{"compound": "ZnP2O6", "space_group": "Cc", "system": "-0.5% uniaxial strain along [010]", "method": "PET-OMat-S (machine-learned potential)", "V/N [Å³/atom]": 14, "measured": "unstrained ZnP2O6 (Cc): volume = 13.17 Å³/atom (293 K, diffraction)"}
{"compound": "BaPbSn2O6", "space_group": "Amm2", "system": "+0.5% biaxial strain parallel to (001)", "method": "DFT-PBEsol", "effective mass of electrons [m_0]": 0.23}
{"compound": "Sc6Co7Tl16", "space_group": "I4/mmm", "method": "DFT-PBE", "net magnetization [μB per atom]": 0.0}
{"compound": "ordered WSe0.25S1.75", "space_group": "Cm", "system": "-3.6% biaxial strain parallel to (100)", "method": "GFN1-xTB (tight binding)", "remark": "doubtful", "effective mass of electrons [m_0]": 0.57}
{"compound": "α-MoSi2", "space_group": "I4/mmm", "method": "DFT-PBEsol", "DOS within ~0.2 eV of EF [states/eV per atom]": 0.084}
{"compound": "ZnSnSb2", "space_group": "I-42d", "system": "at 4 GPa", "method": "DFT (r2SCAN)", "relative change in volume ΔV/V0 [%]": -6.853}
{"compound": "B2 MgSc", "space_group": "Pm-3m", "system": "+2% uniaxial strain along [110], other dimensions held", "method": "DFT (LDA)", "remark": "without LO-TO splitting", "ω_max(Γ) [cm-1]": 280}
{"compound": "Ta4AlC3 MAX phase", "system": "+1.2% biaxial strain parallel to (0001)", "method": "DFT-PBEsol", "DOS within ~0.4 eV of EF [states/eV per atom]": 0.293, "E(ε) − E(0) [meV atom⁻¹]": 5.616, "average in-plane normal stress (+ tensile, − compressive) [GPa]": 6.030}
{"compound": "1T-zirconium diselenide", "space_group": "P-3m1", "method": "r2SCAN+D3(BJ)", "total energy with respect to the P21/c structure [meV atom⁻¹]": -87.73}
{"compound": "ordered W0.25Mo0.75Se2", "space_group": "P-6m2", "method": "rev-vdW-DF2", "enthalpy of formation [eV atom⁻¹]": -0.6}
{"compound": "PtAu", "space_group": "P-6m2", "method": "DFT (r2SCAN)", "⟨vF⟩ [10⁵ m/s]": 8.064}
{"compound": "Ag2CuSn", "space_group": "P21/m", "system": "+3% biaxial strain in the (100) plane", "method": "DFT (LDA)", "DOS at EF [states/eV per atom]": 0.266, "E(ε) − E(0) [meV atom⁻¹]": 10.49, "average in-plane normal stress (+ tensile, − compressive) [GPa]": 3.299}